With rVV10, we obtain for alpha-GeSe (Pnma) a computed band gap of 0.8 eV. In the lab, GeSe (Pnma) shows a band gap of 1.13 eV (single crystal, room-temperature absorption).
With DFT-r2SCAN, we obtain for Sn3SiGe2 (Imm2) (-1% biaxial strain in the (001) plane) an energy relative to the unstrained cell of 1.749 meV/atom and a mean in-plane stress, positive in tension of -0.997 GPa.
With DFT (LDA), we obtain for FeSi-type RhSn (-0.5% uniaxial strain along [110]) a volume of 17 Å³ per atom. When unstrained RhSn (P213) is measured, the volume is 16.90 Å³/atom (diffraction).
With mBJ, we obtain for SnGe4Si7 (No. 8) (+0.75% uniaxial strain along [010]) a hole mass (harmonic mean over directions) of 0.204 m_e.
With DFT-PBEsol, we obtain for a nanosheet of CaH2O2 (+1.5% biaxial strain in its plane) a lowest optical phonon at the zone centre (negative if imaginary) of 238.5 cm⁻¹.
With DFT-r2SCAN, we obtain for rock salt gallium mononitride a computed band gap of 1.1 eV. Experimentally, GaN (hexagonal) has a band gap of 3.51 eV (direct, extrapolated to 0 K).
Calculations on PbGe5C2 (No. 156) with GFN1-xTB (tight binding) yield a volume of 19 Å³ per atom.
Calculations on a sheet of PdTa2S4Se2 with DFT-PBEsol yield a density of states within about 0.2 eV of the Fermi level of 0.140 states/eV per atom.
With DFT-r2SCAN, we obtain for 33R-SiC (R3m) (+1.6% uniaxial strain along [0001]) a hole mass (harmonic mean over directions) of 0.674 m_e, an energy relative to the unstrained cell of 4.574 meV/atom and a uniaxial stress, positive in tension of 8.780 GPa. As measured, unstrained SiC (4H, P63mc) has a hole mass of 1 m_e (density-of-states).
Calculations on TiTaGe2Si2 (No. 22) (-1.5% uniaxial strain along [100]) with r2SCAN+rVV10 yield a computed band gap of 0.0 eV.
Calculations on PbSi4C5 (No. 160) with GFN1-xTB (tight binding) yield an electron effective mass of 0.72 electron masses.
Calculations on Cd2ZnSeTe2 (No. 156) with DFT-r2SCAN yield a lowest optical phonon at the zone centre (negative if imaginary) of 29.89 cm⁻¹.
Calculations on SnGePb12 (No. 160) with PET-OMat-S (machine-learned potential) yield a formation energy of 0.3 eV per atom.
With optB88-vdW, we obtain for KInP2S7 (No. 5) an electron effective mass of 1.18 electron masses.
Calculations on NbMo3Te8 (No. 6) with optB88-vdW yield a density of states within about 0.4 eV of the Fermi level of 0.348 states/eV per atom.
Calculations on trimanganese tellurate (No. 148) with DFT-r2SCAN yield a largest spin moment on one atom of 4.530 μB.
With DFT-r2SCAN, we obtain for PtNiAl2 (No. 123) (+3.38% shear strain between [010] and [001]) a density of states within about 0.2 eV of the Fermi level of 0.363 states/eV per atom, a mean Fermi velocity of 7.913 10⁵ m/s, an energy relative to the unstrained cell of 5.091 meV/atom and a shear stress of 3.726 GPa.
Calculations on Ba2ZrOsO6 (No. 225) (at 1.5 GPa) with DFT-PBEsol (remark: doubtful: the average over energy may be far from the value at the Fermi level itself, and can even change the other way) yield a spin polarisation near the Fermi level of -50.45 %.
With PET-MAD-S 1.6 (machine-learned potential), we obtain for W2Mo (No. 164) (+1.5% biaxial strain in the (0001) plane) (remark: without LO-TO splitting) a highest zone-center phonon of 192 cm⁻¹.
With PET-OMAD-S (machine-learned potential), we obtain for SnSi3O8 (No. 143) (+3% biaxial strain in the (0001) plane) a volume of 18 Å³ per atom.
With r2SCAN+rVV10, we obtain for Hf2ZrVO8 (No. 65) a magnetic moment of 0.1 μB per atom.
With r2SCAN+D3(BJ), we obtain for Cu3Ti-type Cu3Sn a density of states within about 0.2 eV of the Fermi level of 0.254 states/eV per atom.
Calculations on manganese monoantimonide (No. 194) with DFT-PBEsol yield a volume of 19 Å³ per atom. In the lab, MnSb (P63/mmc) shows a volume of 21.26 Å³/atom (diffraction).
Calculations on InB3N4 (No. 215) with vdW-DF2 yield a computed smallest direct gap of 3.579 eV.